Calculated properties

Formula, Space group, System, Theory, Remark, Calculated smallest direct gap [eV], measured
Ge₄S₅Se₃, No. 6, -, HSE06+D3(BJ), -, 0.785, -
Ag₂CdGeS₄, No. 82, using the Ag₂ZnGeS₄ cell parameters, r2SCAN+rVV10, -, 1.394, unstrained Ag2CdGeS4 (Pna21): band gap 2.32 eV (UV/vis/NIR diffuse reflectance)
ClFO₆Sc₂Te₂, No. 6, -, HSE06, -, 4.802, -
BrCdSb, No. 11, -, PBEsol, -, 0.903, -
As₂GaIn₃P₂, No. 38, -, evGW@r2SCAN, -, 0.869, -
AsLi₂Mg₂Sb, No. 99, -, LDA, -, 0.815, -
B₄CCl₆O, No. 160, at a pressure of 1.5 GPa, r2SCAN+D3(BJ)-ATM, -, 4.464, -
Al₆HfOs₃Ti₂, No. 44, -, PBEsol0, doubtful, 1.244, -